Calculated properties

Compound; Symmetry; Case; Method; Remark; Theoretical smallest direct gap [eV]; measured
(100) α-ThCl₄ surface; -; t_film = 6.4 Å; HISS; doubtful: the cells may differ in a second way, such as a distortion that only some of them made, so their differences needn't come from the stated change; 6.649; -
La2AsSb; P63/mmc; (11-20) surface, 6.6 Å film; HISS; -; 0.533; -
(001) CuGaOS surface; P2₁/c, #14; t_film = 8.8 Å; HSE06; -; 2.480; -
TeO2; Fdd2; (010) surface, 10.6 Å film; HSEsol+SOC; -; 4.698; bulk TeO2 (alpha-TeO2 (paratellurite), P41212): smallest direct gap = 3.79 eV (powder, diffuse reflectance spectroscopy)
(010) Cd₄S₃Te surface; Cm, #8; t_film = 4.2 Å; HISS+SOC; -; 3.523; -
(010) YZrSe₃ surface; P2₁/m, #11; t_film = 3.8 Å; HSE06; -; 0.825; -
(11-20) YScCu₂O₄ surface; P-3m1, #164; t_film = 6.7 Å; LDA; -; 2.220; -
(010) CaTiF₆ surface; C2/m, #12; t_film = 11.6 Å; HSE06; -; 6.077; -
Ba₂Zn₂PAsO; Cm, #8; -; GAM; -; 0.978; -
Zr₂Se₃Te; Cc, #9; nanosheet, layer count 2; HISS+SOC; -; 0.712; -
(11-20) LaZrSbO₆ surface; P312, #149; t_film = 5.4 Å; r²SCAN+D3(BJ)-ATM; -; 3.120; -
(10-10) Na₃Sr₃Sb₂Bi surface; P-62m, #189; t_film = 7.1 Å; r²SCAN+D4; -; 0.578; -